{"formula": "SeTe", "sg": "P1, no. 1", "case": "neutral vacancy on the Te sublattice, Te-rich chemical potentials", "xc": "r²SCAN+rVV10", "defect formation energy [eV]": 1.25}
{"formula": "Ag2Y2Zn", "sg": "Immm, no. 71", "case": "(011) face", "xc": "r²SCAN+rVV10", "surface energy [J/m2]": 1.23}
{"formula": "Tm2ZnS4", "sg": "Pnma", "xc": "r2SCAN meta-GGA", "volume [Å³/atom]": 23.0, "measured": "volume 23.21 Å³/atom (diffraction)"}
{"formula": "cubic Sc2O3", "sg": "Ia-3", "xc": "an optimally tuned hybrid", "calculated band gap [eV]": 6.45, "measured": "band gap 6.3 eV"}